First-principles data

PBEsol run on Ca3S2Se [P-3m1] finished: volume per atom = 23 Å3/atom
r2SCAN-L run on Be2Si2PBi3 [#5] finished: volume per atom = 24 Å3/atom
r2SCAN+rVV10 run on HfSn4Se10 [P-3m1] finished: volume per atom = 26 Å3/atom
SCAN run on sphalerite zinc monoselenide finished: volume per atom = 22 Å3/atom [lab value: volume 22.55 Å³/atom (diffraction)]
r2SCAN run on Zn3SSe2 [Cc] finished: volume per atom = 22 Å3/atom
r2SCAN-L run on K2Na2GeO4 [#12] finished: volume per atom = 15 Å3/atom
MACE-MPA-0 (machine-learned potential) run on Ti2MoAl5 [#47] finished: volume per atom = 16 Å3/atom
r2SCAN run on Ga3BN2P2 [Pm] finished: volume per atom = 14 Å3/atom
PBEsol run on Tl2H2IBr3 [#42] finished: volume per atom = 28 Å3/atom
HSEsol run on TiZn2Si [P4/mmm], -1% biaxial strain in the (001) plane finished: volume per atom = 14 Å3/atom
PET-OMat-S (machine-learned potential) run on LaRu2SiGeN [#107] finished: volume per atom = 17 Å3/atom
PBEsol run on GaMoO4F [#129], at 4 GPa finished: volume per atom = 13 Å3/atom
SevenNet-0 (machine-learned potential) run on Pd3NaAg2O6 [P2/m] finished: volume per atom = 14 Å3/atom
r2SCAN+rVV10 run on K2CaMgAs2 [#115] finished: volume per atom = 29 Å3/atom
r2SCAN+SOC run on CaZnAgIn [F-43m] finished: volume per atom = 21 Å3/atom
MACE-MPA-0 (machine-learned potential) run on BaSrHf3Se8 [#8] finished: volume per atom = 30 Å3/atom
PBEsol run on CaMgAl2 [Fm-3m] finished: volume per atom = 21 Å3/atom
PET-OMat-S (machine-learned potential) run on Cs2PuBrCl5 [Cm] finished: volume per atom = 36 Å3/atom
HSE06 run on B3Al3P2Sb4 [#156] finished: volume per atom = 20 Å3/atom
LDA run on GaAl3P3Sb [#8], at 1 GPa finished: volume per atom = 22 Å3/atom
SCAN+rVV10 run on Sn4S6TeSe [#6] finished: volume per atom = 25 Å3/atom
r2SCAN+D3(BJ) run on SnHfV2S8 [#10] finished: volume per atom = 20 Å3/atom
PET-MAD-S 1.6 (machine-learned potential) run on FrScS2 [P63/mmc] finished: volume per atom = 27 Å3/atom
PBEsol run on Mg3Cu2In [P4/mmm], -0.75% biaxial strain in the (001) plane finished: volume per atom = 17 Å3/atom
r2SCAN+rVV10 run on K4CdP2 [R-3m] finished: volume per atom = 35 Å3/atom
PET-OMat-S (machine-learned potential) run on rock-salt CaSe [Fm-3m], +0.5% uniaxial strain along [111] finished: volume per atom = 27 Å3/atom
BEEF-vdW run on wurtzite cadmium(II) selenide, +1% equibiaxial strain in (10-10) finished: volume per atom = 31 Å3/atom [lab value: unstrained CdSe (P63mc): volume 28.05 Å³/atom (diffraction)]
mBEEF run on MoTi3C4 [#139] finished: volume per atom = 10 Å3/atom
PBEsol run on SrMg3SnN4 [Cm], +2.25% biaxial strain in the (001) plane finished: volume per atom = 14 Å3/atom
PBEsol run on YAlGe [#63] finished: volume per atom = 22 Å3/atom [lab value: volume 20.31 Å³/atom (diffraction)]
HSE06 run on TiSi3Ge4 [#6] finished: volume per atom = 20 Å3/atom
MEAM (force field) run on Pd3Cu5 [#65], ε_[001] = +2.4%, uniaxial finished: volume per atom = 12 Å3/atom